Formula; Space group; Theory; Result; measured
LaZn2Al2; I4/mmm; DFT-PBEsol; "calculated density 5.571 g/cm^3; mean nearest-neighbour distance 2.657 Å; unit cell dimension a 4.215 Å; unit cell dimension c 10.86 Å; average La-site bond length (16 nearest neighbors) 3.330 Å"; a = 4.292, c = 11.015 Å (diffraction)
La2CuGaSb; P4/mmm, no. 123; DFT-r2SCAN; "calculated density 6.306 g/cm^3; mean nearest-neighbour distance 2.730 Å; unit cell dimension a 5.610 Å; unit cell dimension c 4.459 Å; average Cu-site bond length (2 nearest neighbors) 2.229 Å"; -
HfAu; P4/mmm; DFT-r2SCAN; "calculated density 16.32 g/cm^3; mean nearest-neighbour distance 2.954 Å; unit cell dimension a 3.116 Å; unit cell dimension c 3.936 Å; average Hf-site bond length (12 nearest neighbors) 3.008 Å"; -
VNbC2; R-3m, no. 166; DFT-r2SCAN; "calculated density 6.891 g/cm^3; mean nearest-neighbour distance 2.142 Å; unit cell dimension a 3.069 Å; unit cell dimension c 14.87 Å; average V-site bond length (6 nearest neighbors) 2.121 Å"; -
ordered Ga0.5In0.5S0.5Se0.5; R3m, no. 160; DFT-PBEsol; "calculated density 5.786 g/cm^3; mean nearest-neighbour distance 2.665 Å; unit cell dimension a 3.674 Å; unit cell dimension c 21.77 Å; average Ga-site bond length (6 nearest neighbors) 2.548 Å"; -
K4Ga3BC4; Imm2, no. 44; DFT-r2SCAN; "calculated density 3.581 g/cm^3; mean nearest-neighbour distance 2.236 Å; unit cell dimension a 3.335 Å; b-axis lattice constant 20.62 Å; unit cell dimension c 5.723 Å; average bond length from B to its 3 closest atoms 1.784 Å"; -
SrPbSO6; P312; DFT-r2SCAN; "calculated density 5.803 g/cm^3; mean nearest-neighbour distance 1.835 Å; unit cell dimension a 5.180 Å; unit cell dimension c 5.207 Å; average Pb-site bond length (6 nearest neighbors) 2.159 Å"; -
CaPtGeH; P4/nmm, no. 129; DFT-r2SCAN; "calculated density 7.812 g/cm^3; mean nearest-neighbour distance 2.423 Å; unit cell dimension a 4.124 Å; unit cell dimension c 7.720 Å; average Pt-site bond length (4 nearest neighbors) 2.507 Å"; -